Computed values

HISS predicts that a neutral O interstitial (Oᵢ) in scheelite-type barium tungsten oxide (24 atoms/cell) has a theoretical widest DOS gap near the Fermi level E_F of 6.500 eV and a theoretical gap between the highest occupied and lowest unoccupied levels of 6.500 eV.
DD-r2SCANH gives a neutral Ca interstitial (Caᵢ) in Ba₂Ca₂PBiO in No. 107 (35 atoms/cell) (remark: doubtful: a hybrid seldom loses a moment, so this one has probably kept a false state from its start) a theoretical widest DOS gap near the Fermi level E_F of 0.854 eV, a cell spin magnetic moment of 0.000 Bohr magnetons and a maximum site-projected spin moment of 0.001 Bohr magnetons.
When Ag2HgI4 (I-4) is measured, the band gap is 2.45 eV (nanostructure, diffuse reflectance). DFT (r2SCAN) gives a neutral Ag vacancy (V(Ag)) (site 1 of 2) in beta-silver mercuric iodide (35 atoms/cell) a theoretical widest DOS gap near the Fermi level E_F of 1.692 eV and a theoretical gap between the highest occupied and lowest unoccupied levels of 0.000 eV.
r2SCAN+SOC gives a neutral S-on-Se antisite (next to 3 Hg and 1 Zn) in HgZn2SSe2 in P3m1 (24-atom cell) a theoretical widest DOS gap near the Fermi level E_F of 0.522 eV and a theoretical gap between the highest occupied and lowest unoccupied levels of 0.522 eV.
DFT (PBEsol) gives a Zn-for-Al substitution (Zn(Al)) (next to 1 As, 1 Ga and 2 P) in Ga₅Al₃P₅As₃ in No. 1 (on 1 of 6 sublattice sites) a theoretical widest DOS gap near the Fermi level E_F of 0.215 eV and a theoretical gap between the highest occupied and lowest unoccupied levels of 0.000 eV.
DD-r2SCANH gives Sn substituting for P (next to 4 Al) in In2Al3P3As2 in Cm (11.1% Sn) (remark: doubtful: a hybrid seldom loses a moment, so this one has probably kept a false state from its start) a theoretical widest DOS gap near the Fermi level E_F of 1.434 eV, a theoretical gap between the highest occupied and lowest unoccupied levels of 0.000 eV, a cell spin magnetic moment of 0.000 Bohr magnetons and a maximum site-projected spin moment of 0.000 Bohr magnetons.
hybrid DFT (HSE06) gives a neutral I antisite on the Mg site (I(Mg)) in Li₂MgI₄ in No. 65 (42 atoms/cell) a theoretical widest DOS gap near the Fermi level E_F of 2.532 eV, a theoretical gap between the highest occupied and lowest unoccupied levels of 1.279 eV, a cell spin magnetic moment of 3 Bohr magnetons and a maximum site-projected spin moment of 1.084 Bohr magnetons.
DFT (PBEsol) predicts that a Sn-for-In substitution (Sn(In)) (site 2 of 2) in ordered In₀.₇₅Al₀.₂₅N in No. 25 (on 1 of 12 sublattice sites) has a theoretical widest DOS gap near the Fermi level E_F of 0.209 eV and a theoretical gap between the highest occupied and lowest unoccupied levels of 0.000 eV.
hybrid DFT (HSE06) predicts that CdIn₂O₄ (cadmium indium oxide) in No. 141 has a theoretical widest DOS gap near the Fermi level E_F of 2.542 eV and a theoretical gap between the highest occupied and lowest unoccupied levels of 2.542 eV.
In the lab, MoO3 (Pnma) shows a band gap of 2.8 eV (powder, diffuse reflectance). HSE12 gives molybdic anhydride-II a theoretical widest DOS gap near the Fermi level E_F of 3.716 eV and a theoretical gap between the highest occupied and lowest unoccupied levels of 3.716 eV.
hybrid DFT (HSE06) predicts that a neutral O vacancy (V(O)) (site 2 of 6) in CdZnSiO₄ in No. 8 (28 atoms/cell) has a theoretical widest DOS gap near the Fermi level E_F of 2.377 eV and a theoretical gap between the highest occupied and lowest unoccupied levels of 2.377 eV.
hybrid DFT (HSE06) predicts that a Be-for-Cu substitution (Be(Cu)) in MgCu₂SiSe₄ in No. 31 (on 1 of 8 sublattice sites) (remark: doubtful: the cell isn't fully relaxed) has a theoretical widest DOS gap near the Fermi level E_F of 1.937 eV and a theoretical gap between the highest occupied and lowest unoccupied levels of 0.000 eV.
HISS predicts that a neutral Se vacancy (V(Se)) in ordered Hg₀.₇₅Zn₀.₂₅Se in No. 121 (32 atoms/cell) has a theoretical widest DOS gap near the Fermi level E_F of 1.299 eV and a theoretical gap between the highest occupied and lowest unoccupied levels of 1.299 eV.
r2SCAN+D3(BJ)-ATM predicts that ZnGa₄GeN₆ in No. 8 has a theoretical widest DOS gap near the Fermi level E_F of 1.801 eV and a theoretical gap between the highest occupied and lowest unoccupied levels of 1.801 eV.
r2SCAN+rVV10 predicts that a Sb-for-P substitution (Sb(P)) (next to 1 Al and 3 Ga) in Ga₆AlP₂As₅ in No. 8 (on 1 of 6 sublattice sites) has a theoretical widest DOS gap near the Fermi level E_F of 1.448 eV and a theoretical gap between the highest occupied and lowest unoccupied levels of 1.448 eV.
DFT (PBEsol) gives a neutral O vacancy in Ba2CePtO6 in Fm-3m (40-atom cell) a theoretical widest DOS gap near the Fermi level E_F of 1.074 eV and a theoretical gap between the highest occupied and lowest unoccupied levels of 1.074 eV.
DFT (PBEsol) gives MgVO3 in Cmcm a theoretical widest DOS gap near the Fermi level E_F of 2.433 eV and a theoretical gap between the highest occupied and lowest unoccupied levels of 0.900 eV.
r2SCAN+rVV10 predicts that 3R-LaCuO₂ has a theoretical widest DOS gap near the Fermi level E_F of 2.695 eV and a theoretical gap between the highest occupied and lowest unoccupied levels of 2.695 eV.
r2SCAN+D3(BJ) predicts that a neutral Cu interstitial in CaMg2S3 in P-3m1 (24-atom cell) (remark: doubtful) has a theoretical widest DOS gap near the Fermi level E_F of 2.785 eV.
LAK predicts that a Cd-for-In substitution (Cd(In)) in InGa₂AlP₄ in No. 25 (on 1 of 4 sublattice sites) has a theoretical widest DOS gap near the Fermi level E_F of 2.051 eV and a theoretical gap between the highest occupied and lowest unoccupied levels of 0.000 eV.
hybrid DFT (HSE06) gives As substituting for Mg in MgAl2O4 in I41/amd (1 in 4) a theoretical widest DOS gap near the Fermi level E_F of 1.887 eV, a theoretical gap between the highest occupied and lowest unoccupied levels of 1.887 eV, a cell spin magnetic moment of 1 Bohr magnetons and a maximum site-projected spin moment of 0.423 Bohr magnetons.
r2SCAN+rVV10 predicts that a Pb-for-Al substitution (Pb(Al)) (site 1 of 2) in InAl₂As₃ in No. 9 (on 1 of 12 sublattice sites) has a theoretical widest DOS gap near the Fermi level E_F of 0.850 eV and a theoretical gap between the highest occupied and lowest unoccupied levels of 0.000 eV.
HSE06+D3(BJ) predicts that Mo4S4Se3Te in Cm has a theoretical widest DOS gap near the Fermi level E_F of 0.956 eV and a theoretical gap between the highest occupied and lowest unoccupied levels of 0.956 eV.
DFT (PBEsol) gives a neutral K interstitial (Kᵢ) in K₂Na₂SSe in No. 99 (24 atoms/cell) a theoretical widest DOS gap near the Fermi level E_F of 2.156 eV and a theoretical gap between the highest occupied and lowest unoccupied levels of 0.000 eV.
hybrid DFT (HSE06) predicts that SrCaMnSe₃ in No. 63 (remark: not the ground state) has a theoretical widest DOS gap near the Fermi level E_F of 2.195 eV, a theoretical gap between the highest occupied and lowest unoccupied levels of 2.195 eV and a maximum site-projected spin moment of 4.411 Bohr magnetons.
DD-r2SCANH gives a C-for-N substitution (C(N)) in Y₃NO₃ in No. 166 (on 1 of 4 sublattice sites) a theoretical widest DOS gap near the Fermi level E_F of 1.633 eV, a theoretical gap between the highest occupied and lowest unoccupied levels of 0.000 eV, a cell spin magnetic moment of 1 Bohr magnetons and a maximum site-projected spin moment of 0.391 Bohr magnetons.
Experimentally, undoped BeO (P63mc) has a band gap of 10.59 eV (ground-state structure, not zinc-blende). DD-r2SCANH predicts that a Co-for-Be substitution (Co(Be)) in wurtzite beryllium monoxide (on 1 of 36 sublattice sites) (remark: doubtful) has a theoretical widest DOS gap near the Fermi level E_F of 8.536 eV.
When undoped LiH3Se2O6 (Pc) is measured, the optical gap is 4.9 eV (single crystal, 298 K, approximate value, optical absorption edge). GW (G0W0 from r2SCAN) gives a neutral H vacancy (V(H)) (site 2 of 3) in LiH₃Se₂O₆ in No. 1 (72 atoms/cell) a theoretical widest DOS gap near the Fermi level E_F of 3.785 eV and a theoretical gap between the highest occupied and lowest unoccupied levels of 3.218 eV.
HSE06+D3 gives As substituting for P in PNF2 in Cmc21 (1 in 8) a theoretical widest DOS gap near the Fermi level E_F of 6.321 eV and a theoretical gap between the highest occupied and lowest unoccupied levels of 6.321 eV.
Measurements on undoped As2Se3 (P21/c) find an optical gap of 2.1 eV (crystalline, absorption energy). CAM-B3LYP predicts that a Ga-for-As substitution (Ga(As)) (site 1 of 2) in monoclinic diarsenic triselenide (on 1 of 16 sublattice sites) has a theoretical widest DOS gap near the Fermi level E_F of 4.831 eV and a theoretical gap between the highest occupied and lowest unoccupied levels of 4.831 eV.
DFT (r2SCAN) gives a neutral Ga antisite on the In site (Ga(In)) (site 1 of 2) in ScInGaN₃ in No. 5 (48 atoms/cell) a theoretical widest DOS gap near the Fermi level E_F of 2.441 eV and a theoretical gap between the highest occupied and lowest unoccupied levels of 2.441 eV.
HSE03 predicts that CuAs₃O₈ in No. 12 (remark: doubtful: it relaxed to a cell whose proportions differ from the given one's by over 8%) has a theoretical widest DOS gap near the Fermi level E_F of 1.313 eV and a theoretical gap between the highest occupied and lowest unoccupied levels of 1.313 eV.